formula, symmetry, case, experiment, functional, remark, result
Co2PtGa3, No. 123, -, -, r²SCAN, -, average volume per atom 12.6 Å³/atom
LaAuSb2, No. 129, -, "band gap 0 eV (a metal, no gap)", BEEF-vdW, -, theoretical bandgap 0.00 eV
bismuth oxyselenide (Bi2O2Se), No. 139, +1% isotropic strain within the (100) plane, -, LDA, -, elastic strain energy 1.743 meV/atom; average in-plane stress (tensile positive) 1.481 GPa
La2AlNiO6, C2/m, -, -, HSE06, -, average volume per atom 11.1 Å³/atom
Pt2Pd3, I4/mmm, "+1.5% biaxial strain in the (110) plane, other dimensions held", -, HSE06, without LO-TO splitting, maximum zone-center phonon frequency (no LO-TO splitting) 187 cm-1
LuH2S2Cl, P21/m, -, -, BEEF-vdW, -, average volume per atom 19.1 Å³/atom
ordered Mg0.5Cd0.5S0.25Se0.75, No. 156, -, -, r²SCAN+D4, -, orientationally averaged effective hole mass (harmonic average) 0.472 m₀
NaCaLuH6, No. 174, -0.5% isotropic strain within the (0001) plane, -, PBEsol, -, average volume per atom 10.4 Å³/atom
Pb4Sb2O, I4/mmm, -, -, r²SCAN, -, formation energy from the elements -0.29 eV atom⁻¹
CaZnF5, No. 15, at the lattice parameters of SrZnF5, -, PBEsol, -, theoretical bandgap 0.00 eV
Li2CdSiSe2STe, No. 8, "+2.4% (001) biaxial strain, out-of-plane dimension fixed", -, PBEsol, -, theoretical bandgap 1.39 eV
ordered AlP0.5As0.5, No. 115, "uniaxial ε_[001] = +2.4%, ε⊥ = 0", -, LDA, -, elastic strain energy 4.538 meV/atom; σ_uniaxial (tensile > 0) 2.886 GPa
Mg2In3, R-3m, -, -, PBEsol, -, average volume per atom 23.4 Å³/atom
V3Ta2TiC6, No. 99, -, -, r²SCAN+SOC, -, average volume per atom 10.0 Å³/atom
calcium bismuthide (Ca3Bi2), No. 164, -, -, HSE12s, doubtful: it relaxed to a cell whose proportions differ from the given one's by over 8%; without LO-TO splitting, maximum zone-center phonon frequency (no LO-TO splitting) 183 cm-1
Cs2TlPO4, No. 44, -, -, r²SCAN, doubtful, orientationally averaged effective hole mass (harmonic average) 3.006 m₀
SiGe9, I-4m2, -0.8% uniaxial strain along [110], -, HSE06, -, average strain perpendicular to the loading direction 0.209 %
hcp strontium, No. 194, -, "Sr (Fm-3m): transverse speed of sound 1520 m/s, Debye temperature 147 K (compiled low-temperature limit); Sr (fcc, Fm-3m): Poisson's ratio 0.28 (polycrystal)", PBEsol, doubtful, ν (Hill average) 0.263; transverse sound velocity vt of the polycrystalline aggregate 1.558 km/s; Debye temperature from elastic constants 137.8 K
LaBr2, R3m, -, -, rVV10, -, theoretical bandgap 0.00 eV
AlMo5, No. 65, -, -, EAM (force field), -, G_VRH 91.46 GPa; VRH Young's modulus 237.8 GPa; ν (Hill average) 0.300; vL (polycrystal) 6.030 km/s; transverse sound velocity vt of the polycrystalline aggregate 3.221 km/s; Debye temperature from elastic constants 425.9 K
ordered Hf0.5Zr1.5Hg, No. 99, -, -, PET-OMAD-S (machine-learned potential), -, lowest zone-center optical phonon frequency (negative if imaginary) 59.98 cm-1
lithium indium oxide (LiInO2), No. 156, -, -, r²SCAN, -, "lattice thermal conductivity (κxx + κyy + κzz)/3 at 300 K 7.784 W/mK; lattice thermal conductivity κ⊥ (normal to c) at 300 K 8.209 W/mK; c-axis lattice thermal conductivity at 300 K 6.935 W/mK; mean phonon thermal conductivity κph at 300 K, excluding phonon-isotope scattering 7.807 W/mK"
Rb2NaLiZn2O4, Cm, -, -, r²SCAN, -, εs 10.1
ordered Cs1.5Rb0.5Te, No. 115, at the lattice parameters of Cs3RbSe2, -, HSE06, -, theoretical min. direct gap 2.872 eV